Calculated properties

optB88-vdW predicts that a 2D form of Sn2HfS5Se (strained -0.75% along both in-plane axes) (remark: doubtful) has an ionization potential of 6.8 eV.
DFT (PBEsol) predicts that tetragonal Ga2FeTe4 (space group No. 111) (remark: not the ground state) has a density of states within about 0.2 eV of the Fermi level of 0.476 states/eV per atom, a spin polarisation near the Fermi level of -58.68 % and a largest spin moment on one atom of 3.016 μB.
DFT-LDA gives zinc-blende BP (space group F-43m) a static permittivity of 9. When BP (F-43m) is measured, the static permittivity is 11 (cubic, 298 K).
EAM (force field) predicts that monoclinic Ni5Pt2Fe3 (space group No. 12) ((001) biaxial strain, ε∥ = +4.5%, ε⊥ = 0) has an energy relative to the unstrained cell of 49.19 meV/atom and a mean in-plane stress, positive in tension of 13.37 GPa.
PET-OMat-S (machine-learned potential) predicts that monoclinic Ga4Cr (space group No. 12) ((001) biaxial strain, ε∥ = +2%, ε⊥ = 0) (remark: doubtful: it relaxed to a cell whose proportions differ from the given one's by over 8%) has an energy relative to the unstrained cell of 7.188 meV/atom and a mean in-plane stress, positive in tension of 3.009 GPa.
DFT (PBEsol) gives 2H-SiC an energy of formation of -0.3 eV per atom. When SiC (F-43m) is measured, the formation enthalpy is -73.19 kJ/mol (298.15 K).
DFT (PBE) predicts that trigonal Zn5MgO6 (space group No. 157) ((10-10) biaxial strain, ε∥ = +2%, ε⊥ = 0) has a mean distance to the nearest neighbour of 2.021 Å, a shortest distance from O to its first shell of neighbours of 2.013 Å and a longest distance from O to its first shell of neighbours of 2.043 Å.
DFT (PBE) gives monoclinic AlB2N3 (space group No. 8) (+2% strain along the [001] axis, no transverse cell relaxation) (remark: without LO-TO splitting) a top optical phonon of 1246 cm⁻¹.
MACE-MPA-0+D3(BJ) (machine-learned potential) gives SnGe3Si2N8 (space group Pm) (-0.5% biaxial strain in the (010) plane) a volume of 12 Å³ per atom.
DFT-LDA predicts that orthorhombic MoO3 (shear strain of +3.6% between the [010] and [100] directions) has a hole mass (harmonic mean over directions) of 1.606 m_e, an energy relative to the unstrained cell of 2.132 meV/atom and a shear stress of 1.606 GPa.
EAM (force field) predicts that rhombohedral Co8WTaTi2 (space group No. 160) (-1% equibiaxial strain in (0001)) has a volume of 13 Å³ per atom.
DFT (r2SCAN) gives monoclinic W3Hf3C5 (space group No. 8) (+1% equibiaxial strain in (001)) a lattice constant a of 5.530 Å, a lattice constant b of 9.561 Å, a lattice constant c of 5.471 Å, a density of 14.00 g/cm³, a mean distance to the nearest neighbour of 2.127 Å and a shortest distance from W to its first shell of neighbours of 2.063 Å.
DFT (PBE) predicts that rutile-type MgF2 (-2% equibiaxial strain in (001)) has a lattice constant a of 4.590 Å, a lattice constant c of 3.125 Å, a density of 3.142 g/cm³, a mean distance to the nearest neighbour of 1.971 Å, a shortest distance from Mg to its first shell of neighbours of 1.971 Å and a longest distance from Mg to its first shell of neighbours of 2.017 Å. Experiment gives unstrained MgF2 (sellaite, P42/mnm) a density of 3.1 g/cm³. Experiment gives unstrained MgF2 (tetragonal, P42/mnm) a = 4.621 Å.
DFT (PBE) predicts that rhombohedral ordered In0.5Al1.5O3 (space group No. 148) (using the InGa3O6 cell parameters) has a computed band gap of 3.1 eV.
PET-MAD-S 1.6 (machine-learned potential) gives monoclinic Ga4B2N3As3 (space group No. 8) (remark: without LO-TO splitting) a top optical phonon of 1672 cm⁻¹.
optB88-vdW predicts that tetragonal Sn4PbSe5 (space group No. 139) (-1.6% equibiaxial strain in (001)) has an energy relative to the unstrained cell of 6.220 meV/atom and a mean in-plane stress, positive in tension of -2.293 GPa.
DFT (PBEsol) gives a 2D form of TiS2 (using the TiSe2 cell parameters) a lowest optical phonon at the zone centre (negative if imaginary) of 110.8 cm⁻¹.
r²SCAN+rVV10 gives tetragonal ordered CdS0.5Se0.5 (space group No. 129) (remark: without LO-TO splitting) a top optical phonon of 267 cm⁻¹.
r²SCAN+D4 predicts that GaLuO3 (space group R-3) has a lowest optical phonon at the zone centre (negative if imaginary) of 124.5 cm⁻¹.
DFT-LDA predicts that MnAu (space group Pm-3m) (on the lattice of MnZn) has a density of states within about 0.2 eV of the Fermi level of 0.991 states/eV per atom, a mean Fermi velocity of 3.668 10⁵ m/s, a spin polarisation near the Fermi level of -59.41 %, an elastic constant C11 of 407.1 GPa, an elastic constant C12 of 417.5 GPa and an elastic constant C44 of 205.8 GPa.
DFT (r2SCAN) gives tetragonal LaC2 (space group I4/mmm) (remark: without LO-TO splitting) a top optical phonon of 1684 cm⁻¹.
MACE-MPA-0 (machine-learned potential) predicts that Re3Rh5 (space group Pmm2) (remark: without LO-TO splitting) has a top optical phonon of 218 cm⁻¹.
DFT-LDA gives Sn3CGe2 (space group P3m1) a volume of 23 Å³ per atom.
PBE+D3(BJ) gives zinc-blende AlP (space group No. 216) a volume of 20 Å³ per atom.
MACE-MPA-0 (machine-learned potential) gives monoclinic GeSn5O6 (space group No. 8) (remark: without LO-TO splitting) a top optical phonon of 429 cm⁻¹.
DFT (r2SCAN) gives LaYSc2O6 (space group P4/mmm) an energy of formation of -3.5 eV per atom.
WC predicts that tetragonal Nb4Ta3N7 (space group No. 139) (ordered, space group I4/mmm, 19% unlike pairs) (remark: doubtful: it includes the strain energy of another functional's geometry) has an energy relative to the I4/mmm order with 57% unlike pairs of 13.87 meV/atom.
RPBE predicts that RuNiAl2 (space group P4/mmm) (+2% biaxial strain in the (110) plane, other dimensions held) has a computed band gap of 0.0 eV.
DFT (r2SCAN) gives PtPdNi2Si4 (space group Pm) (-2.4% biaxial strain in the (010) plane) a density of states within about 0.2 eV of the Fermi level of 0.303 states/eV per atom.
PET-OMat-S (machine-learned potential) gives rhombohedral GaIn7AsSb7 (space group No. 160) (uniaxially strained by +2.4% along [0001]) a volume of 35 Å³ per atom.
DFT (PBE) predicts that monoclinic GeSiCSn (space group No. 8) (+3% equibiaxial strain in (001)) has a longest distance from Si to its first shell of neighbours of 2.083 Å and a strain normal to the (001) plane of -1.962 %.
PBEsol+D3(BJ) gives orthorhombic NaBBr4 (space group No. 63) a computed smallest direct gap of 4.289 eV.